DFT results

NbW3S8 (P-6m2) was studied in DFT-LDA, where its mean density of states in a window of roughly ±0.4 eV centred on EF equals 0.188 states/eV per atom. RbTe2Se6 (R-3m) (pressure: 3 GPa) was studied in r2SCAN+D3(BJ), where its mean density of states in a window of roughly ±0.4 eV centred on EF equals 0.436 states/eV per atom. Sc3Ta2N3O4 (I-4m2) was studied in DFT (PBE), where its mean density of states in a window of roughly ±0.4 eV centred on EF equals 0.413 states/eV per atom. NbSi5C3Ge3 (P3m1) (ε_biax = +3.6% in the (0001) plane) was studied in DFT (PBEsol), where its mean density of states in a window of roughly ±0.4 eV centred on EF equals 0.272 states/eV per atom. Within r2SCAN+rVV10, Co3Ni2Si10 (R-3m) (-3% uniaxial deformation along [1-100], cell otherwise fixed) is found to have a mean density of states in a window of roughly ±0.4 eV centred on EF of 0.202 states/eV per atom. Within RPBE+U, Na2Mn3NbO8 (R-3m) (remark: not the ground state) is found to have a mean density of states in a window of roughly ±0.4 eV centred on EF of 0.295 states/eV per atom, a spin polarization near the Fermi level of 100 % and a maximum site-projected spin moment of 3.936 μ_B. Within DFT (PBEsol), Ta2MoReS8 (Cm) (remark: doubtful) is found to have a mean density of states in a window of roughly ±0.4 eV centred on EF of 0.240 states/eV per atom. Within BLYP, HfZr2Ti3N6 (C2/m) (ε_biax = -1.5% in the (001) plane) is found to have a mean density of states in a window of roughly ±0.4 eV centred on EF of 0.429 states/eV per atom. Within r2SCAN meta-GGA, MgTi11Si8 (P4/m) (ε_biax = -1.6% in the (001) plane) is found to have a mean density of states in a window of roughly ±0.4 eV centred on EF of 0.686 states/eV per atom. Sn2GePb (Pm) was studied in LAK, where its mean density of states in a window of roughly ±0.4 eV centred on EF equals 0.151 states/eV per atom. Within DFT (PBEsol), AuCu5Sn6 (C2/m) (uniaxially strained by +1.5% along [100]) is found to have a mean density of states in a window of roughly ±0.4 eV centred on EF of 0.343 states/eV per atom, an E(ε) − E(0) of 1.090 meV atom⁻¹ and a uniaxial stress (tension positive) of 1.140 GPa. Within DFT-LDA, ordered MoSe0.5Te1.5 (Pm) is found to have a mean density of states in a window of roughly ±0.4 eV centred on EF of 0.360 states/eV per atom. W2TiRuO8 (P2/m) (+3% biaxial strain parallel to (001), zero out-of-plane strain) was studied in r2SCAN meta-GGA, where its mean density of states in a window of roughly ±0.4 eV centred on EF equals 0.440 states/eV per atom. Ag9InSnBi (P3m1) (ε_biax = +2% in the (0001) plane) was studied in DFT-LDA, where its mean density of states in a window of roughly ±0.4 eV centred on EF equals 0.343 states/eV per atom. Within DFT (PBE), Nb2WHfO8 (C2/m) (on the lattice of Nb2WVO8) is found to have a mean density of states in a window of roughly ±0.4 eV centred on EF of 0.495 states/eV per atom. Within DFT (PBEsol), Ag2CuO3 (C2/c) (uniaxially strained by +4.5% along [100]) is found to have a mean density of states in a window of roughly ±0.4 eV centred on EF of 0.506 states/eV per atom, an E(ε) − E(0) of 4.518 meV atom⁻¹ and a uniaxial stress (tension positive) of 2.603 GPa. CrTaNbC3 (Amm2) (in the ferromagnetic phase) was studied in DFT (PBEsol) (remark: doubtful), where its mean density of states in a window of roughly ±0.4 eV centred on EF equals 0.457 states/eV per atom and its spin polarization near the Fermi level equals 24.05 %. Within RPBE, ZrP2 (Pnma) (uniaxially strained by +2% along [010]) is found to have a mean density of states in a window of roughly ±0.4 eV centred on EF of 0.174 states/eV per atom. Within r2SCAN meta-GGA, Hf3Co4Ni2Si6 (F222) is found to have a mean density of states in a window of roughly ±0.4 eV centred on EF of 0.578 states/eV per atom. Within rVV10, SnMoS2Se2 (P3m1) (+1.5% biaxial strain parallel to (0001), zero out-of-plane strain) is found to have a mean density of states in a window of roughly ±0.4 eV centred on EF of 0.287 states/eV per atom, an E(ε) − E(0) of 5.099 meV atom⁻¹ and a direction-averaged in-plane stress σip (positive for tension) of 2.193 GPa. Within DFT (PBEsol), Nb7Co6 (R-3m) (+1% biaxial strain in the (0001) plane) is found to have a mean density of states in a window of roughly ±0.4 eV centred on EF of 1.058 states/eV per atom, an E(ε) − E(0) of 3.235 meV atom⁻¹ and a direction-averaged in-plane stress σip (positive for tension) of 3.882 GPa. Within DFT (PBE), AuO2 (Fd-3m) (remark: doubtful) is found to have a mean density of states in a window of roughly ±0.4 eV centred on EF of 0.928 states/eV per atom. Within DFT (PBEsol), WV3O8 (C2/m) is found to have a mean density of states in a window of roughly ±0.4 eV centred on EF of 0.539 states/eV per atom, a spin polarization near the Fermi level of 58.16 % and a maximum site-projected spin moment of 1.084 μ_B. Within DFT (PBE), Zr3Ti3WN7 (Cm) is found to have a mean density of states in a window of roughly ±0.4 eV centred on EF of 0.446 states/eV per atom. La2Ag3Cu3Al4 (Amm2) was studied in r2SCAN meta-GGA, where its mean density of states in a window of roughly ±0.4 eV centred on EF equals 0.421 states/eV per atom. When CuMnSb (F-43m) is measured, the ordered moment is 3.8 μB (single crystal, for Mn, single-crystal neutron diffraction at low temperature). CuMnSb (I-4m2) was studied in DFT (PBEsol), where its mean density of states in a window of roughly ±0.4 eV centred on EF equals 0.402 states/eV per atom and its maximum site-projected spin moment equals 3.728 μ_B. As measured, unstrained NiS (P63/mmc) has an ordered moment of 1.45 μB (powder, for Ni, 4.2 K, neutron diffraction). Within DFT-LDA, NiS (Cmc21) (in the MnS lattice) is found to have a mean density of states in a window of roughly ±0.4 eV centred on EF of 1.227 states/eV per atom and a maximum site-projected spin moment of 0.000 μ_B. Within optB88-vdW, Hf2Ta2TiSe10 (P3m1) is found to have a mean density of states in a window of roughly ±0.4 eV centred on EF of 0.349 states/eV per atom. Within DFT (PBE), MoWN2 (P3m1) (-1% biaxial strain in the (10-10) plane) is found to have a mean density of states in a window of roughly ±0.4 eV centred on EF of 0.446 states/eV per atom, an E(ε) − E(0) of 4.912 meV atom⁻¹ and a direction-averaged in-plane stress σip (positive for tension) of -7.767 GPa. Within rev-vdW-DF2, PdSeS (Pca21) (ε_biax = -1% in the (001) plane) is found to have a mean density of states in a window of roughly ±0.4 eV centred on EF of 0.150 states/eV per atom, an E(ε) − E(0) of 1.247 meV atom⁻¹ and a direction-averaged in-plane stress σip (positive for tension) of -1.190 GPa. Within r2SCAN meta-GGA, HfTi2NbO8 (Cmmm) (in the HfTi2VO8 lattice) (remark: doubtful) is found to have a mean density of states in a window of roughly ±0.4 eV centred on EF of 0.349 states/eV per atom. W2Re2S5Se3 (P3m1) was studied in SCAN, where its mean density of states in a window of roughly ±0.4 eV centred on EF equals 0.350 states/eV per atom.